Computed values

Crystal & Symmetry & Case & Method & Remark & Result & experiment \\
\hline
GeSiN2O & P21 & - & DFT (PBE) & - & unit-cell edge length a 5.409 Å; unit-cell edge length b 5.026 Å; unit-cell edge length c 5.428 Å; density 3.645 g/cm³; average nearest-neighbor distance ⟨d$_{NN}$⟩ 1.707 Å; interaxial angle β in the conventional cell 116.7 ° & - \\
YAl$_7$N$_8$ & No. 156 & - & PET-OMat-S (machine-learned potential) & - & atomic volume 11 Å^3/atom & - \\
α-Sn & Fd-3m & - & DFT (r2SCAN) & - & incompressibility 44 GPa & bulk modulus = 42.6 GPa (α (diamond cubic)) \\
Hf$_2$ZrSiO$_8$ & No. 38 & on the lattice of Hf2ZrTiO8 & DFT (PBE) & - & m$_e$* 1.05 m_e & - \\
Cs$_2$NaLaCl$_6$ (cesium sodium lanthanum chloride) & No. 123 & at 2 GPa & DFT (PBEsol) & - & atomic volume 30 Å^3/atom & - \\
NiO (nickel oxide) & No. 166 & +1.2% uniaxial strain along [0001] & DFT (PBEsol) & - & calculated electronic band gap 0.7 eV & unstrained NiO (R-3m): band gap = 4.0 eV (powder, O K-edge x-ray emission and absorption) \\
Bi2RuFeO6 & R3 & - & DFT (PBEsol) & doubtful & ΔH$_f$ -1.2 eV atom⁻¹ & - \\
B2 MgAu & - & at 15 GPa & r2SCAN+D3(BJ) & - & calculated electronic band gap 0.0 eV & - \\
ScIn$_2$AlO$_6$ & No. 146 & at 15 GPa & DFT (PBEsol) & - & atomic volume 11 Å^3/atom & - \\
Co$_2$HfSi$_2$ & No. 139 & +2.4% biaxial strain in the (001) plane & DFT (PBEsol) & - & relative change in the (001) interplanar spacing -2.033 % & - \\
Ba$_2$ZrTiO$_6$ & No. 225 & at 20 GPa & PET-OMAD-S (machine-learned potential) & - & atomic volume 12 Å^3/atom & - \\
Ga$_3$NPAs & No. 156 & - & DFT (r2SCAN) & - & electronic DOS in a window of about ±0.2 eV centered on the Fermi energy 0.072 states/eV per atom & - \\